Simulation summary

crystal; space group; case; functional; remark; result; observed
Ni; Fm-3m; started as fcc; DFT (PBE); -; "elastic constant C12 156.7 GPa; elastic constant C44 129.5 GPa; largest spin moment on one atom 0.669 μB; Poisson's ratio (Hill average) 0.292; longitudinal speed of sound in a polycrystal 5.999 km/s; transverse speed of sound in a polycrystal 3.250 km/s"; C12 153 GPa (fcc), C44 125 GPa (cubic, single crystal, 298 K), ordered moment 0.6 μB (for Ni, reduced to saturation at 0 K), Poisson's ratio 0.31 (fcc), longitudinal speed of sound 5.79 km/s (polycrystal), transverse speed of sound 2990 m/s
Mo2SeTe3; -; nanosheet, +0.5% uniaxial strain along the shortest lattice vector; HSE06 hybrid DFT; doubtful; ionization potential 5.48 eV; -
SnGe3; P-6m2; -; GFN1-xTB (tight binding); -; volume 26.4 Å³/atom; -
Zn2SSe; P3m1, No. 156; under biaxial strain of +1.6% in the (0001) plane, other dimensions fixed; DFT (PBE); -; theoretical smallest direct gap 1.424 eV; -